We ran sX-LDA on lanthanum zinc silicide (LaZnSi) [P6̄m2] and found that its calculated band gap is 0.00 eV.

We ran GW (G0W0 from PBEsol) on PTeS₂ [P1] and found that its calculated band gap is 1.68 eV.

When BeAl2SiP4 [I-42m] is calculated with HISS, the calculated band gap is 2.35 eV.

As measured, GaAl2N3 (alloy, P63mc) has a band gap of 4.87 eV (film, optical transmittance and reflectance). We ran HSE06 hybrid DFT on GaAl2N3 [C222] and found that its calculated band gap is 4.56 eV.

In experiments on CdAg (Pm-3m), the band gap is 0 eV (metallic, no gap). We ran HSE06 hybrid DFT on intermetallic CdAg [R3̄m] and found that its calculated band gap is 0.00 eV.

When intermetallic HfAgCu₄ [F4̄3m] is calculated with HSE06 hybrid DFT, the calculated band gap is 0.00 eV.

We ran HSE06 hybrid DFT on FrRb2Ag3As2 [R-3m] and found that its calculated band gap is 1.88 eV.

When Sc2HfN [Immm] (+1.2% biaxial strain in the (001) plane) is calculated with HSE06 hybrid DFT, the calculated band gap is 0.00 eV.